Lu2S3 (space group R-3m) by rev-vdW-DF2 → calculated band-gap energy 2.0 eV; vs observed: Lu2S3 (corundum, R-3c): band gap 3.18 eV
rhombohedral ZnCa₂SeO₆ (space group #146), same cell size and shape as Ca₂ZnWO₆ by PBEsol → ⟨dNN⟩ 1.969 Å, average distance from the Se site to its 6 nearest neighbors 1.850 Å
cubic ScP (space group #225), same cell size and shape as GaP by PBEsol → Poisson's ratio (Voigt–Reuss–Hill average) 0.279, vL (polycrystal) 8.076 km/s, S-wave velocity of the polycrystalline material 4.472 km/s, Debye temperature from elastic wave velocities 583.2 K
trigonal Cu₂Si₃ (space group #164) by PET-OMAD-S (machine-learned potential) → elastic modulus C11 162.3 GPa, elastic modulus C12 109.2 GPa, elastic modulus C13 93.58 GPa, elastic modulus C33 125.4 GPa, elastic modulus C44 18.45 GPa
CoCu2 (space group P21/m) by EAM (force field) (remark: not the ground state) → Debye temperature from elastic wave velocities 374.3 K
TaNbInC (space group P-3m1) by MGGAC → density of states N(E) averaged over approximately EF ± 0.2 eV 0.393 states/eV per atom
monoclinic C₄H₈N₂S₃ (space group #4), external pressure of 3 GPa by LDA → calculated band-gap energy 1.3 eV
orthorhombic C₃H₃BrO₂ (space group #36), external pressure of 3 GPa by r2SCAN+rVV10 → electron effective mass m* 2.71 m0
MgVO3 (space group Cmcm), -3% biaxial strain in the (010) plane by PBEsol (remark: doubtful: two programs disagree under PBEsol) → extinction coefficient k at 193 nm 1.072
rhombohedral BiCsCl₆ (space group #166) by BEEF-vdW → average volume per atom 37 Å³/atom
Hf4NbC4 (space group I4/m) by PET-MAD-S 1.6 (machine-learned potential) → heat of formation -1.0 eV/atom
monoclinic ordered Sc₂S₀.₅Se₀.₅Te₂ (space group #8) by r2SCAN+rVV10 → mh* (harmonic average over directions) 0.306 m0
tetragonal Ga₅RuU (space group #123) by r2SCAN (remark: not the ground state; doubtful) → average volume per atom 18 Å³/atom
tetragonal Ag₄Au (space group #139) by HSE12s → density of states N(E) averaged over approximately EF ± 0.2 eV 0.204 states/eV per atom
monoclinic Mg₄SrO₅ (space group #12), (001) in-plane biaxial strain of +3% by r2SCAN → calculated band-gap energy 4.2 eV
orthorhombic Rh₅Pd₃Ta (space group #44) by SevenNet-l3i5 (machine-learned potential) → min. optical phonon freq. at Γ (imag. as negative) 90.45 cm-1
ScTa5 (space group C2/m) by HSE06 → density of states N(E) averaged over approximately EF ± 0.2 eV 0.955 states/eV per atom
rhombohedral Li₂SiWO₆ (space group #148), R3̄-ordered, unlike-pair fraction 100% by revTPSS (remark: doubtful: it includes the strain energy of another functional's geometry) → heat of formation -2.3 eV/atom
WMo2TaSe8 (space group P3m1) by r2SCAN+D3(BJ) → average volume per atom 21 Å³/atom
trigonal PbCuF₆ (space group #163) by TASK → density of states N(E) averaged over approximately EF ± 0.4 eV 0.275 states/eV per atom, spin polarisation of the electronic states near the Fermi level -99.91 %, largest local magnetic moment (spin contribution) 0.834 Bohr magnetons
orthorhombic Co₅Zr (space group #65) by WC (remark: doubtful: it includes the strain energy of another functional's geometry) → heat of formation -0.1 eV/atom
tetragonal NbCsO₃ (space group #99) by WC → average volume per atom 18 Å³/atom; vs observed: NbCsO3 (P21/c): volume 18.67 Å³/atom (diffraction)
Ni9ZnBi2 (space group P4/mmm) by SevenNet-0 (machine-learned potential) → heat of formation 0.0 eV/atom
monoclinic AuCuBa₂As₂ (space group #12), [010], [100] shear strain component = +1.5% by MACE-MPA-0 (machine-learned potential) → E(ε) − E(0) 0.577 meV/atom, σ_shear 0.457 GPa
tetragonal Au₃Ba₂YO₆ (space group #123), same cell size and shape as YBa₂Cu₃O₆ by r2SCAN (remark: doubtful) → density of states N(E) averaged over approximately EF ± 0.4 eV 0.152 states/eV per atom
hexagonal Ir₃Ta₃Ge₂Si (space group #189) by optB88-vdW (remark: doubtful: it includes the strain energy of another functional's geometry) → heat of formation -0.4 eV/atom
K2NiF4-type Ca₂GeO₄, (001) in-plane biaxial strain of -0.75% by TASK → electron effective mass m* 0.49 m0
monoclinic Co₁₆FeMn (space group #12) by HISS → density of states N(E) averaged over approximately EF ± 0.4 eV 0.172 states/eV per atom, spin polarisation of the electronic states near the Fermi level 11.84 %, largest local magnetic moment (spin contribution) 3.979 Bohr magnetons
36H-SiC, uniaxial strain ∥ [0001]: +4.5%, transverse dimensions constant by r2SCAN+D4 → E(ε) − E(0) 34.96 meV/atom, longitudinal stress in uniaxial tension (+) or compression (−) 23.24 GPa
monoclinic Co₂TaB (space group #14) by PBEsol → bulk modulus 300 GPa
trigonal Al₆P₂AsSb₃ (space group #156) by HSE06 → calculated band-gap energy 0.9 eV
orthorhombic SnMg₃Ag₂Zr₂ (space group #69), same cell size and shape as Zr₂Ag₂In₃Sn by r2SCAN → ⟨dNN⟩ 3.045 Å, average distance from the Mg site to its 12 nearest neighbors 3.090 Å